Simulation summary

LDA gives tetragonal MnAl₂ (space group P4/mmm) an electronic DOS in a window of about ±0.2 eV centered on the Fermi energy of 0.842 states/eV per atom, an average vF of 2.826 10⁵ m/s, a spin polarization P close to the Fermi level of 24.23 % and a maximum site-projected spin moment of 0.807 Bohr magnetons.
SCAN gives orthorhombic Nb₃B₄ (space group Immm) an electronic DOS in a window of about ±0.2 eV centered on the Fermi energy of 0.283 states/eV per atom.
HSE06 gives tetragonal CoGaAl (space group P4₂/mmc) (uniaxial strain ε = +2% along [001]) an electronic DOS in a window of about ±0.2 eV centered on the Fermi energy of 0.318 states/eV per atom.
rMS-RPBEl predicts that rhombohedral Hf₂Mg₂C (space group R-3m) (in the unit cell of Hf₂In₂C) has an electronic DOS in a window of about ±0.2 eV centered on the Fermi energy of 0.414 states/eV per atom.
r²SCAN gives tetragonal Ru₂Al₃ (space group I4/mmm) (uniaxial strain ε = -1.5% along [100]) (remark: doubtful: the average over energy may be far from the value at the Fermi level itself, and can even change the other way) an electronic DOS in a window of about ±0.2 eV centered on the Fermi energy of 0.238 states/eV per atom.
r²SCAN predicts that hexagonal PtCuAl₆ (space group P-6m2) has an electronic DOS in a window of about ±0.2 eV centered on the Fermi energy of 0.375 states/eV per atom.
HSE06 gives trigonal Nb₄Ta₃Mo₂ (space group P-3m1) (P = 6 GPa) (remark: doubtful) an electronic DOS in a window of about ±0.2 eV centered on the Fermi energy of 0.812 states/eV per atom.
r²SCAN gives rhombohedral In₃BAs₄ (space group R-3m) (P = 6 GPa) an electronic DOS in a window of about ±0.2 eV centered on the Fermi energy of 0.429 states/eV per atom.
HSE06 gives cubic Ga₄AsBi₃ (space group P-43m) an electronic DOS in a window of about ±0.2 eV centered on the Fermi energy of 0.023 states/eV per atom.
r²SCAN predicts that Ca2ZrSnPN3 (space group Pm) has an electronic DOS in a window of about ±0.2 eV centered on the Fermi energy of 0.027 states/eV per atom.
v2-sregTM gives tetragonal Mn₂CrIr₂CuGa₂ (space group P-4m2) (remark: doubtful) an electronic DOS in a window of about ±0.2 eV centered on the Fermi energy of 0.533 states/eV per atom, a spin polarization P close to the Fermi level of 36.01 % and a maximum site-projected spin moment of 3.236 Bohr magnetons.
PBEsol predicts that CsCl-type VRu has an electronic DOS in a window of about ±0.2 eV centered on the Fermi energy of 1.611 states/eV per atom and an average vF of 3.093 10⁵ m/s.
PBEsol predicts that tetragonal Ag₂CuAlSe₄ (space group I-4) (uniaxial strain ε = +2.4% along [001]) has an electronic DOS in a window of about ±0.2 eV centered on the Fermi energy of 0.711 states/eV per atom, a strain energy Es of 0.793 meV/atom and a stress along the uniaxial loading direction (positive for tension) of 0.529 GPa.
PBEsol predicts that CuAl2-type FeGe₂ (remark: doubtful: the average over energy may be far from the value at the Fermi level itself, and can even change the other way) has an electronic DOS in a window of about ±0.2 eV centered on the Fermi energy of 0.489 states/eV per atom.
BEEF-vdW gives trigonal IrCu₄Ag (space group P3m1) (uniaxial strain ε = +2% along [11-20]) (remark: doubtful: the average over energy may be far from the value at the Fermi level itself, and can even change the other way) an electronic DOS in a window of about ±0.2 eV centered on the Fermi energy of 0.564 states/eV per atom.
LDA predicts that tetragonal KMnAs (space group P4/nmm) (in the unit cell of BaMnAs) has an electronic DOS in a window of about ±0.2 eV centered on the Fermi energy of 0.760 states/eV per atom, a spin polarization P close to the Fermi level of -33.96 % and a maximum site-projected spin moment of 1.912 Bohr magnetons. In the lab, unstrained KMnAs (P4/nmm) shows an ordered moment of 4.03 μB (for Mn, at 14 K, by neutron diffraction).